Simulation summary

Calculations on In5AlP6 (P-4m2, No. 115) (at 6 GPa) with DFT-PBEsol yield a lowest optical phonon at the zone centre (negative if imaginary) of 43.94 cm⁻¹.
With DFT-PBE, we obtain for fluorite-type cobalt disilicide a volume of 12.8 Å³ per atom. In the lab, it shows a volume of 12.87 Å³/atom (diffraction).